{"compound": "Ga2InP3", "space_group": "P3m1", "system": "under biaxial strain of +0.8% in the (0001) plane", "method": "r2SCAN", "computed smallest direct gap [eV]": 1.342}
{"compound": "Al5C3N", "space_group": "P63mc", "system": "under biaxial strain of -3% in the (10-10) plane", "method": "LDA", "computed smallest direct gap [eV]": 1.301}
{"compound": "InAl3P4", "space_group": "Pmm2", "method": "HSE06", "computed smallest direct gap [eV]": 2.222}
{"compound": "IrPSb", "space_group": "P21/c", "system": "(001) in-plane biaxial strain of +3%, no out-of-plane cell relaxation", "method": "HSE06", "computed smallest direct gap [eV]": 1.250}
{"compound": "CaAs2O6", "space_group": "P-31m", "method": "PBEsol", "computed smallest direct gap [eV]": 3.871}
{"compound": "GeO10Si3Sr2", "space_group": "P-1", "method": "vdW-DF-cx", "computed smallest direct gap [eV]": 4.221}
{"compound": "AuKO8Se2", "space_group": "P-1", "system": "lattice parameters set to RbAuSe2O8 values", "method": "HSE06", "computed smallest direct gap [eV]": 3.758}
{"compound": "2H-silicon carbide", "system": "+1.6% [1-100] uniaxial strain", "method": "LDA", "computed smallest direct gap [eV]": 3.751, "experiment": "unstrained SiC (cubic, F-43m): smallest direct gap 6.0 eV (300 K)"}
{"compound": "InSSiTe2", "space_group": "C2", "system": "at 2 GPa", "method": "TASK", "computed smallest direct gap [eV]": 1.496}
{"compound": "PtSiTi", "space_group": "F-43m", "method": "DD-r2SCANH", "computed smallest direct gap [eV]": 2.378}
{"compound": "Ge2SbScSe5", "space_group": "Cm", "method": "WC", "computed smallest direct gap [eV]": 0.817}
{"compound": "zincblende GeSi", "system": "at 3 GPa", "method": "GLLB-SC", "computed smallest direct gap [eV]": 2.602}
{"compound": "Cd3S5Zn2", "space_group": "R3m", "method": "MVS", "computed smallest direct gap [eV]": 2.276}
{"compound": "InAl3N4", "space_group": "P3m1", "system": "+2.4% biaxial strain in the (0001) plane, other dimensions held", "method": "HSE06", "computed smallest direct gap [eV]": 2.590}
{"compound": "N3WY", "space_group": "Pm", "method": "PBEsol", "computed smallest direct gap [eV]": 0.686}
{"compound": "KHS (potassium hydrosulfide)", "space_group": "P21/m", "system": "under biaxial strain of -2.4% in the (001) plane", "method": "HSE06", "computed smallest direct gap [eV]": 4.504}
{"compound": "Ag2Lu2O5Se2Sr3", "space_group": "I4/mmm", "method": "DD-RSH-CAM", "computed smallest direct gap [eV]": 2.860}
{"compound": "B6P (boron subphosphide)", "space_group": "R-3m", "system": "at 15 GPa", "method": "HSEsol", "computed smallest direct gap [eV]": 3.419}
{"compound": "AsB2N", "space_group": "P-4m2", "system": "(001) in-plane biaxial strain of +1.5%, no out-of-plane cell relaxation", "method": "HISS", "computed smallest direct gap [eV]": 1.274, "energy relative to the unstrained cell [meV/atom]": 6.915, "mean in-plane stress, positive in tension [GPa]": 7.727}
{"compound": "Al2AsSb", "space_group": "Pmn21", "system": "at 4.5 GPa", "method": "HSE06", "computed smallest direct gap [eV]": 1.365}
{"compound": "Lu2O5Sr3Te", "space_group": "P4/mmm", "system": "lattice parameters set to Sr3Sc2O5Te values", "method": "PBEsol", "computed smallest direct gap [eV]": 2.131}
{"compound": "HfSe6Sn2", "space_group": "R-3", "system": "[11-20] axis strained by +3.6%, remaining dimensions unchanged", "method": "BEEF-vdW", "computed smallest direct gap [eV]": 0.399}
{"compound": "Cd2HgTe4Zn", "space_group": "Pmm2", "method": "HSE06", "computed smallest direct gap [eV]": 1.127}
{"compound": "InGaZnO4 (IGZO)", "space_group": "R3m", "system": "under biaxial strain of +1% in the (10-10) plane", "method": "HSE06", "computed smallest direct gap [eV]": 2.860, "experiment": "unstrained InGaZnO4 (R-3m): band gap 3.5 eV (single crystal)"}
{"compound": "Ga2Mg2S3Te2", "space_group": "P-3m1", "system": "lattice parameters set to Mg2Al2S3Te2 values", "method": "DD-r2SCANH", "computed smallest direct gap [eV]": 3.180}
{"compound": "CaPtWO6", "space_group": "P312", "system": "on the lattice of SrPtWO6", "method": "r2SCAN0+SOC", "computed smallest direct gap [eV]": 4.262}
{"compound": "MgZnO2", "space_group": "R-3m", "method": "DD-RSH-CAM", "computed smallest direct gap [eV]": 6.638, "experiment": "MgZnO2 (alloy, P63mc): band gap 4.5 eV (film)"}
{"compound": "Bi4GeSTe6", "space_group": "P-3m1", "method": "HISS+SOC", "remark": "doubtful: the gap is so narrow that the bands may be crossed or inverted", "computed smallest direct gap [eV]": 0.056}
{"compound": "O", "space_group": "P3221", "method": "HSE06+D3", "computed smallest direct gap [eV]": 6.606}
{"compound": "La3NOS2", "space_group": "C2/m", "system": "+1.5% shear, axes [100] and [010]", "method": "HSE06", "computed smallest direct gap [eV]": 2.928}
{"compound": "CsO3RbSn2", "space_group": "R-3m", "system": "at 4.5 GPa", "method": "GW (G0W0@HSE06)", "computed smallest direct gap [eV]": 1.891}
{"compound": "AgCl4In", "space_group": "I-4", "system": "at 3 GPa", "method": "HSE06", "computed smallest direct gap [eV]": 3.837}